| Formula | Space group | System | Functional | Remark | Highest Γ-point phonon frequency [cm^-1] | measured |
|---|---|---|---|---|---|---|
| Ta2Nb7 | C2/m, #12 | under biaxial strain of +1% in the (100) plane | r2SCAN meta-GGA | without LO-TO splitting | 195 | - |
| 2H-molybdenum(IV) telluride | - | under +3% shear between [1-100] and [0001] | rVV10 | without LO-TO splitting | 271 | unstrained MoTe2 (P63/mmc): highest zone-centre phonon 290 cm⁻¹ (micro-Raman) |
| WMoRu2 | Pmmm | - | HSE06 hybrid DFT | without LO-TO splitting | 226 | - |
| BiIn2SbTe6 | Pm | -3% biaxial strain in the (001) plane | r2SCAN+D3(BJ) | without LO-TO splitting | 173 | - |
| ZrIr2Zn | P4/mmm | -1.5% biaxial strain in the (110) plane | PET-OMat-S (machine-learned potential) | without LO-TO splitting | 223 | - |
| Ni3CuSn2 | P6/mmm | - | SevenNet-l3i5 (machine-learned potential) | without LO-TO splitting | 278 | - |
| Nb2Al | I4/mmm, #139 | - | HSE06 hybrid DFT | without LO-TO splitting | 305 | - |
| MgBeSbH | P3m1, #156 | - | DFT (PBEsol) | without LO-TO splitting | 1619 | - |